Simulation summary

PBE+D3 predicts that rutile O2Os has a formation energy from the elements of -0.9 eV/atom. Experiment gives O2Os (P42/mnm) a formation enthalpy of -294.7 kJ/mol (298 K, Kubaschewski thermochemical tables).

AM05 predicts that Pt2B (space group P63/mmc) has a lattice parameter a of 2.891 Å and a lattice parameter c of 10.331 Å.

HSEsol predicts that monoclinic MoO7SeZn2 (space group P21, No. 4) has a theoretical minimum direct band gap of 5.37 eV.

r2SCANh gives tetragonal Cu2O2Sr (space group I41/amd, No. 141) (at the r2SCAN geometry) a theoretical minimum direct band gap of 2.92 eV. Experiment gives it a band gap of 3.3 eV (tetragonal, direct).